Calculated properties

Crystal, Symmetry, experiment, Functional, Result
SiMoN2H4, "Amm2, no. 38", -, rev-vdW-DF2, mean electron mass 1.65 electron masses
α-BiNbO4, -, volume 13.83 Å³/atom (diffraction), MACE-MPA-0+D3(BJ) (machine-learned potential), volume 14 Å³ per atom